DFT results

WMoS₄, 2D sheet
functional: PBE0@PBE
computed minimum direct band gap: 2.971 eV

Tl₂As₂SnS₆ (space group P3̄), +2.4% (0001) biaxial strain, out-of-plane dimension fixed
functional: LDA
computed minimum direct band gap: 0.782 eV
experiment: unstrained Tl2As2SnS6 (P-3): band gap = 1.68 eV (powder, diffuse reflectance)

tetragonal calcium disilicide, lattice parameters set to LaSi₂ values
functional: GGA-PBE
average DOS within approximately ±0.2 eV of the Fermi level: 0.283 states/eV per atom

MgHgSe₂ (space group P3m1), -0.75% strain applied along the [11̄00] axis
functional: GGA-PBEsol
lattice parameter a: 4.271 Å
unit-cell edge length c: 6.930 Å
ρ_calc: 5.773 g/cm^3
average nearest-neighbour interatomic distance: 2.598 Å
shortest Se–neighbor distance in the first coordination shell: 2.578 Å
longest Se bond length in the first coordination shell: 2.658 Å

Ba₄As₃ (space group I4̄3d), -1.5% strain applied along the [001] axis
functional: PET-OMat-S (machine-learned potential)
V/N: 36.1 A^3/atom

Pb₃Se₂Te (space group C2/c), -2.4% (100) biaxial strain, out-of-plane dimension fixed
functional: GGA-PBE
energy difference ΔE with respect to the unstrained lattice: 11.81 meV atom⁻¹
mean in-plane stress (negative in compression): -2.590 GPa

TiCrC₂ (space group R3̄m)
functional: GGA-PBEsol
lowest zone-centre optic mode frequency (negative when imaginary): 177.7 1/cm

GaN (space group P63/mmc)
functional: WC
computed minimum direct band gap: 1.367 eV
experiment: GaN (2H, P63mc): band gap = 3.5 eV (2 K, gap at Gamma)

MgZnO₂ (space group R3m), biaxially strained by +1.6% in the (0001) plane
functional: rigid-ion Morse (force field)
V/N: 12.1 A^3/atom

In₅NP₃As (space group Cc), Cc ordered phase, 47% dissimilar pairs
functional: PBE+D3(BJ)
enthalpy of formation: -0.09 eV atom⁻¹

CaF2-type nickel disilicide, biaxially strained by -1.6% in the (110) plane
functional: LDA
remark: doubtful
mean in-plane stress (negative in compression): -4.286 GPa

FeNi2 (space group Cmcm)
functional: MACE-MPA-0 (machine-learned potential)
G_VRH: 88.94 GPa
VRH Young's modulus: 231.2 GPa
highest Γ-point phonon frequency of the simulation cell: 259.6 1/cm
ΔE vs. I4/mmm order: -10.68 meV atom⁻¹
isotropic Poisson ratio (VRH): 0.300
longitudinal wave speed cL in a polycrystal: 6.056 km/s

InGaZnO₄ (IGZO) (space group R3m), biaxially strained by +1.6% in the (0001) plane
functional: PET-MAD-S 1.6 (machine-learned potential)
energy difference ΔE with respect to the unstrained lattice: 4.810 meV atom⁻¹
mean in-plane stress (negative in compression): 4.068 GPa

Ga₄TeSe₂S, 2D sheet
functional: r²SCAN
remark: doubtful
EA: 3.67 eV

Zr₃Cu₄Ga₂ (space group P6̄2m)
functional: SevenNet-0 (machine-learned potential)
lowest zone-centre optic mode frequency (negative when imaginary): 64.63 1/cm

YSc₂InN₄ (space group P4mm), biaxially strained by -0.75% in the (001) plane
functional: GGA-PBEsol
V/N: 12.3 A^3/atom

Mo (molybdenum)
functional: r²SCAN
average DOS within approximately ±0.2 eV of the Fermi level: 0.562 states/eV per atom
Fermi velocity averaged over the Fermi surface: 8.382 10⁵ m/s
G_VRH: 127.6 GPa
VRH Young's modulus: 331.5 GPa
elastic stiffness coefficient c11: 496.6 GPa
elastic stiffness coefficient c12: 164.3 GPa
experiment: shear modulus = 126 GPa (bcc), Young's modulus = 324 GPa (wire), C11 = 460 GPa (bcc, single crystal, 298 K), C12 = 176 GPa (bcc, single crystal, 298 K)

stishovite (silica) (space group P4₂/mnm)
functional: GGA-PBE
elastic stiffness coefficient c33: 691.4 GPa
elastic stiffness coefficient c44: 229.0 GPa
experiment: C33 = 776 GPa (stishovite (rutile structure), 298 K), C44 = 252 GPa (stishovite (rutile structure), 298 K)

anatase (titanium dioxide), -1.2% strain applied along the [001] axis
functional: rev-vdW-DF2
computed electronic band gap: 1.95 eV
experiment: unstrained TiO2 (I41/amd): band gap = 3.4 eV

Cr₂ZrTiN₄ (space group Pmm2)
functional: r²SCAN
remark: doubtful
average DOS within approximately ±0.2 eV of the Fermi level: 0.253 states/eV per atom
near-EF spin polarization: -48.90 %
highest spin moment of any atom: 2.587 μ_B

Fe₄STe₃ (space group Amm2)
functional: PET-OMat-S (machine-learned potential)
remark: doubtful: it includes the strain energy of another functional's geometry
enthalpy of formation: -0.12 eV atom⁻¹

Ga₂PSb (space group P3m1)
functional: PBE+D3(BJ)
enthalpy of formation: -0.17 eV atom⁻¹

LiInTe2 (space group R3m), -1% biaxial strain in the (0001) plane
functional: PET-OMat-S+D3(BJ) (machine-learned potential)
energy difference ΔE with respect to the unstrained lattice: 1.221 meV atom⁻¹
mean in-plane stress (negative in compression): -0.635 GPa

Ga₃AsSb₂ (space group P3m1)
functional: GGA-PBEsol
lattice parameter a: 4.206 Å
unit-cell edge length c: 20.80 Å
ρ_calc: 5.498 g/cm^3
average nearest-neighbour interatomic distance: 2.555 Å

Na₂La₂Zr₃O₁₀ (space group I4/mmm), lattice parameters set to Na₂La₂Ti₃O₁₀ values
functional: r2SCAN+D3(BJ)
remark: doubtful
hole conductivity effective mass (directional harmonic mean): 1.470 m_e

Mo₃ReS₈ (space group Pmm2), biaxially strained by +2% in the (010) plane
functional: PBE+D3(BJ)
energy difference ΔE with respect to the unstrained lattice: 9.047 meV atom⁻¹
mean in-plane stress (negative in compression): 4.073 GPa

K₃TeF (space group Pm3̄m), biaxially strained by +2.4% in the (001) plane
functional: PBE+D3(BJ)
V/N: 29.8 A^3/atom

HfWCN (space group R3m)
functional: PET-OMat-S (machine-learned potential)
elastic stiffness coefficient c44: 180.0 GPa
isotropic Poisson ratio (VRH): 0.278
longitudinal wave speed cL in a polycrystal: 5.878 km/s
transverse acoustic velocity vT in polycrystalline form: 3.260 km/s
Debye temperature ΘD from the average sound velocity: 483.1 K

cubic Sr₂CdWO₆, 2 GPa
functional: GGA-PBE
me*: 2.09 m_e

VSSe (space group P3m1)
functional: HSE
remark: doubtful
net magnetization: 0.37 μB/atom

AlSb (space group F-43m)
functional: GGA-PBE
ΔE relative to the WZ phase: -8.45 meV atom⁻¹

Sn₂PtS₂Se₄, 2D sheet, +3.2% in-plane biaxial strain
functional: GGA-PBEsol
energy difference ΔE with respect to the unstrained lattice: 20.61 meV atom⁻¹
avg. in-plane σ2D (tension > 0): 2.532 N/m